Calculated properties

DD-r2SCANH with spin-orbit coupling predicts that trigonal PbScIn9Hf(BO3)12 (P3, trigonal) has a calculated band gap of 5.2 eV.
HSE predicts that triclinic vanadium monosulfide (P1, triclinic) has a calculated band gap of 1.0 eV.
DD-r2SCANH with spin-orbit coupling predicts that monoclinic PdIn2I8 (C2/m, monoclinic) has a calculated band gap of 2.2 eV.
HSE predicts that Ba2ZrNbO6 (R3) has a calculated band gap of 1.8 eV.
r²SCAN predicts that orthorhombic La15TcO16Se4S8 (Pmm2, orthorhombic) has a calculated band gap of 2.2 eV.
HSEsol gives monoclinic Mg16Cd7SnSe8S16 (Pm, monoclinic) a calculated band gap of 1.9 eV.
When TiB2 (phase not stated) is measured, the band gap is 0 eV (a metal, no gap). r²SCAN gives trigonal titanium diboride (P-3m1, trigonal) a calculated band gap of 0.0 eV.
In the lab, MoIr (Pmma) shows a band gap of 0 eV (a metal, no gap). r²SCAN predicts that tetragonal MoIr (P4/mmm, tetragonal) has a calculated band gap of 0.0 eV.
HSE predicts that orthorhombic ZnAlPS (Pmn2_1, orthorhombic) has a calculated band gap of 2.9 eV.
HSE predicts that tetragonal MgCdTe2 (I-42d, tetragonal) has a calculated band gap of 2.5 eV.
HSE gives GeTa4Te4 (Ibam) a calculated band gap of 0.0 eV.
r²SCAN predicts that hexagonal CaZnS2 (P6_3mc, hexagonal) has a calculated band gap of 2.3 eV.
HSE predicts that orthorhombic TiB3O6 (Pnma, orthorhombic) has a calculated band gap of 3.0 eV.
HSE gives orthorhombic Li2CuI3 (Cmc2_1, orthorhombic) a calculated band gap of 4.1 eV.
HSE gives monoclinic Ca3Nb4O12Cl2 (C2/c, monoclinic) a calculated band gap of 4.8 eV.
HSE06 with spin-orbit coupling gives monoclinic CuHg2Be2InTe6 (C2, monoclinic) a calculated band gap of 1.2 eV.
r²SCAN predicts that tetragonal Ti2AgC (P4/nmm, tetragonal) has a calculated band gap of 0.0 eV.
HSE gives orthorhombic Cs2As3 (Fddd, orthorhombic) a calculated band gap of 1.3 eV.
HSE06+D3 predicts that monoclinic In(SeO4)(OH) (P2_1/c, monoclinic) has a calculated band gap of 4.9 eV.
r2SCAN+rVV10 gives CdIn2As2Te (P3m1) a calculated band gap of 0.1 eV.
HSE predicts that scheelite-type sodium perrhenate has a calculated band gap of 5.0 eV.
evGW0 gives tetragonal Sn2GeO6 (P4_2/mnm, tetragonal) a calculated band gap of 3.8 eV.
DD-r2SCANH with spin-orbit coupling predicts that orthorhombic RaAg2SnS4 (I222, orthorhombic) has a calculated band gap of 2.0 eV.
In experiments on Ag2CdSiS4 (Pmn21), the band gap is 2.56 eV (powder, diffuse reflectance). r2SCAN+rVV10 gives Ag2CdSiS4 (I-4) a calculated band gap of 1.7 eV.
HSE gives monoclinic La7YGa8O24 (Pm, monoclinic) a calculated band gap of 5.5 eV.
HSE predicts that Ge2Si (Cmcm) has a calculated band gap of 0.7 eV.
r2SCANh predicts that rhombohedral MgBe10C4N2 (R-3m, rhombohedral) has a calculated band gap of 2.5 eV.
r²SCAN predicts that ScTi4N4 (C2/m) has a calculated band gap of 0.0 eV.
HSEsol predicts that orthorhombic TlAg3Mg8Ga4Se16 (Imm2, orthorhombic) has a calculated band gap of 1.5 eV.
r2SCANh gives Ca7Ga16CrSe16S16 (P2) a calculated band gap of 2.7 eV.
r2SCANh gives triclinic Cu11MnSiO4(PO4)3 (P1, triclinic) a calculated band gap of 1.6 eV.
HSE predicts that orthorhombic Zn2GaSbN4 (Pna2_1, orthorhombic) has a calculated band gap of 1.9 eV.